DFT results

Within DFT-PBEsol, a bismuth-on-tantalum substitution in ordered Ta₀.₅Nb₀.₅C (space group P-6m2) (substitution level 1/8) is found to have a density of states within about 0.4 eV of the Fermi energy of 0.326 states/eV per atom.
HfSi2O6 (space group C2) was studied in MS2, where its hole conductivity effective mass (directional harmonic mean) equals 3.742 m0.
CGe₂K₂S(11-20) surface (space group P3m1) (3.5 Å thick layer) was studied in PBE+D3(BJ), where its IP equals 2.62 eV.
LuInScAlO6 (space group R3) was studied in DFT-PBEsol, where its average high-frequency dielectric constant equals 4.384, its polarization-averaged long-wavelength refractive index equals 2.094 and its birefringence n∥ − n⊥ relative to the optic axis equals -0.068.
Within optB88-vdW, AsNb₃P₃Ta (space group Cm) is found to have a density of states within about 0.4 eV of the Fermi energy of 0.254 states/eV per atom.
An arsenic-on-tin substitution (next to 3 Ge and 1 Sn) in Ge₂SiSn₃ (space group P3m1) (substitution level 1/12) was studied in vdW-DF-cx, where its density of states within about 0.4 eV of the Fermi energy equals 0.144 states/eV per atom.
ordered Sc₀.₅Al₀.₅N (space group P3m1) was studied in MACE-MPA-0 (machine-learned potential), where its highest Γ-point phonon frequency of the simulation cell equals 754.7 cm^-1.
GePd₅Pt₃Si₇ (space group Pm) was studied in SCAN, where its density of states within about 0.4 eV of the Fermi energy equals 0.262 states/eV per atom.
Within PET-MAD-S 1.6 (machine-learned potential), CsCl-type AgLi(110) surface (space group Pm-3m) (9.0 Å thick layer) is found to have a surface energy γ of 0.64 J m⁻².
Within r²SCAN+D3(BJ)+SOC, ordered Sn₂.₅Ge₀.₅C₂(11-20) surface (space group R3m) (3.7 Å thick layer) is found to have an E_vac − E_CBM of 4.17 eV.
Within PBE+D3(BJ), a neutral antimony vacancy in AlAsInSb (space group Pmm2) (32-site supercell, all Δμ = 0 relative to the elemental phases) (remark: doubtful: it includes the strain energy of another functional's geometry) is found to have a formation enthalpy of 2.57 eV.
GeSeSnTe(11-20) surface (space group R3m) (6.4 Å thick layer) was studied in DFT-PBE, where its surface energy γ equals 0.31 J m⁻².
In experiments on GaS (P63/mmc), the volume is 21.57 Å³/atom (diffraction). GaS (space group P6₃mc) was studied in PET-OMat-S+D3(BJ) (machine-learned potential), where its average volume per atom equals 21.4 Å3/atom.
MoN₂Ti (space group P6₃/mmc) was studied in DFT-PBE, where its average volume per atom equals 9.9 Å3/atom.
An antimony-on-sulfur substitution (next to 3 Re) in ReS₄Sn (space group P-6m2) (substitution level 1/16) was studied in PBE+D3(BJ), where its substitutional energy equals 0.34 eV.
Sb substituting for Ge (site 3 of 4) in Si2CGe (space group Cm) (1 in 8) was studied in DFT-PBE, where its length of lattice vector a equals 13.37 Å, its b lattice parameter equals 3.489 Å, its cell length c equals 12.09 Å, its doped-site bond distance d_avg, averaged over the 4 nearest neighbours equals 2.519 Å and its change in average atomic volume equals 1.714 %.
Within DFT-PBEsol, ordered InAs₀.₇₅Sb₀.₂₅ (space group I-42m) is found to have a heat of formation of -0.16 eV per atom.
marcasite FeTe₂(010) surface (space group Pnnm) (12.3 Å thick layer) was studied in DFT-PBE (remark: doubtful), where its vacuum work function equals 4.57 eV.
Measurements on bulk ZnS (2H, P63mc) find a band gap of 3.91 eV (2 K, gap at Gamma). The (10-10) surface of wurtzite ZnS (space group P63mc) (6.6 Å film) was studied in DFT-PBE, where its computed E_gap equals 2.44 eV.
Within PET-OMAD-S+D3(BJ) (machine-learned potential), a sheet of WSSe (space group Cm) (2 layers) is found to have a cleavage energy Ecl of 0.92 J m⁻².
Within SevenNet-0 (machine-learned potential), an indium-on-platinum substitution in vacancy-ordered double perovskite Br₆Cs₂Pt (substitution level 1/4) is found to have a substitutional energy of -1.75 eV.
Measurements on F3KNi (Pm-3m) find a band gap of 6.2 eV (cubic perovskite, approximate value). cubic perovskite F₃KNi was studied in r²SCAN0, where its computed E_gap equals 7.31 eV.
A neutral In-on-S antisite (site 1 of 2) in In4TeSeS2 (space group P3m1) (32-atom cell, from the pure elements) was studied in PBE+D3(BJ), where its formation enthalpy equals 2.72 eV.
Within DFT-PBEsol, As₂Ga₃P(10-10) surface (space group P6₃mc) (10.2 Å thick layer) is found to have an average distance from each atom to its closest neighbor of 2.379 Å, a distance between the top and bottom atomic planes of the slab of 8.605 Å and a separation of the closest pair of atoms of 2.255 Å.